DFT results

crystal	symmetry	system	theory	remark	result	expt.
Ti3Ru	Fm-3m	at 10 GPa	vdW-DF-cx	-	density of states within about 0.2 eV of the Fermi level 1.749 states/eV per atom; mean Fermi velocity 3.131 10⁵ m/s; largest spin moment on one atom 0.001 μB	-
Sn2HfTe6	C2/m, monoclinic	uniaxial ε_[001] = -1.5%, ε⊥ = 0	rev-vdW-DF2	doubtful	density of states within about 0.2 eV of the Fermi level 0.639 states/eV per atom	-
La3Ni2Ge2	Immm	-	HSE03+SOC	-	density of states within about 0.2 eV of the Fermi level 0.633 states/eV per atom	-
Ge2Si5C	P3m1, trigonal	pressurized to 6 GPa	DFT-LDA	-	density of states within about 0.2 eV of the Fermi level 0.120 states/eV per atom	-
rock salt mercury(II) oxide	-	pressurized to 8 GPa	HSE06 hybrid DFT	-	density of states within about 0.2 eV of the Fermi level 0.245 states/eV per atom; mean Fermi velocity 3.424 10⁵ m/s	-
MoTaSnS6	P3m1, trigonal	pressurized to 4.5 GPa	MS-B86bl	-	density of states within about 0.2 eV of the Fermi level 0.313 states/eV per atom	-
Mo	Im-3m	-	M06-SX	-	density of states within about 0.2 eV of the Fermi level 0.371 states/eV per atom; mean Fermi velocity 10.99 10⁵ m/s	-
BiLa4SbSe2	P2/m, monoclinic	-	HSE06 hybrid DFT	-	density of states within about 0.2 eV of the Fermi level 0.380 states/eV per atom	-
Ta2Co	I4/mcm	+1.6% uniaxial strain along [001], other dimensions held	r2SCAN meta-GGA	doubtful: the average over energy may be far from the value at the Fermi level itself, and can even change the other way	density of states within about 0.2 eV of the Fermi level 0.873 states/eV per atom	-
NiFe	R-3m	-	HISS	-	density of states within about 0.2 eV of the Fermi level 0.359 states/eV per atom; spin polarisation near the Fermi level -44.99 %; largest spin moment on one atom 3.317 μB	Fe0.5Ni0.5 (alloy, Fm-3m): ordered moment = 2.54 μB (single crystal, for Fe, 300 K, disordered, neutron scattering)
WSi	P213	-	vdW-DF-C09	-	density of states within about 0.2 eV of the Fermi level 0.577 states/eV per atom	-
Al6W2Ta	C222, orthorhombic	-	r2SCAN meta-GGA	-	density of states within about 0.2 eV of the Fermi level 0.665 states/eV per atom	-
W2N3	P63/mmc	-	HSE03	-	density of states within about 0.2 eV of the Fermi level 0.300 states/eV per atom	-
CaPb3	Pm-3m	-2% biaxial strain in the (001) plane	DFT-LDA	doubtful	density of states within about 0.2 eV of the Fermi level 0.425 states/eV per atom; mean Fermi velocity 5.332 10⁵ m/s	-
V5S2	I4/mmm, tetragonal	-	HSE06+D3(BJ)	-	density of states within about 0.2 eV of the Fermi level 0.438 states/eV per atom	-
Co2B3	P63/mmc, hexagonal	-	HSE06 hybrid DFT	-	density of states within about 0.2 eV of the Fermi level 0.345 states/eV per atom; elastic constant C11 286.4 GPa; elastic constant C12 305.1 GPa; elastic constant C13 218.1 GPa; elastic constant C33 648.9 GPa; elastic constant C44 208.4 GPa	-
LaCuGa	P63/mmc	-	MVS	-	density of states within about 0.2 eV of the Fermi level 0.983 states/eV per atom	-
SnFe3	P63/mmc, hexagonal	biaxially strained by +1% in the (10-10) plane	HSE06 hybrid DFT	doubtful: the cells may differ in a second way, such as a distortion that only some of them made, so their differences needn't come from the stated change	density of states within about 0.2 eV of the Fermi level 0.305 states/eV per atom; spin polarisation near the Fermi level -20.39 %; largest spin moment on one atom 3.074 μB; energy relative to the unstrained cell 0.249 meV/atom; mean in-plane stress, positive in tension 1.281 GPa	unstrained SnFe3 (P63/mmc): ordered moment = 2.27 μB (single crystal, for Fe, 2 K, SQUID saturation magnetisation per Fe)
B2 TiAu	Pm-3m	at 2.5 GPa	MS0	-	density of states within about 0.2 eV of the Fermi level 0.675 states/eV per atom; mean Fermi velocity 4.011 10⁵ m/s; spin polarisation near the Fermi level 12.32 %; largest spin moment on one atom 0.800 μB	TiAu (orthorhombic Pmma) at ambient pressure: ordered moment = 0.15 μB (for Ti, neutron diffraction)
hexagonal nickel nitride	-	[11-20] axis strained uniaxially by -3%	r2SCAN meta-GGA	-	density of states within about 0.2 eV of the Fermi level 0.560 states/eV per atom; energy relative to the unstrained cell 5.522 meV/atom; uniaxial stress, positive in tension -5.980 GPa	-
PdCoRuV	Pmmm, orthorhombic	-	AM05	-	density of states within about 0.2 eV of the Fermi level 0.873 states/eV per atom; mean Fermi velocity 3.215 10⁵ m/s	-
Pb2GaAu2	Cmc21, orthorhombic	[100] axis strained uniaxially by -1.5%	r2SCAN meta-GGA	-	density of states within about 0.2 eV of the Fermi level 0.277 states/eV per atom; energy relative to the unstrained cell 0.918 meV/atom; uniaxial stress, positive in tension -0.801 GPa	-
Pd4Pt3Co	C2/m, monoclinic	-	r2SCAN+rVV10	-	density of states within about 0.2 eV of the Fermi level 1.050 states/eV per atom; spin polarisation near the Fermi level -31.92 %; largest spin moment on one atom 2.309 μB	-
PtPdRb2O4	Amm2, orthorhombic	biaxially strained by +2.4% in the (100) plane	r2SCAN meta-GGA	-	density of states within about 0.2 eV of the Fermi level 0.747 states/eV per atom; energy relative to the unstrained cell 3.783 meV/atom; mean in-plane stress, positive in tension 1.331 GPa	-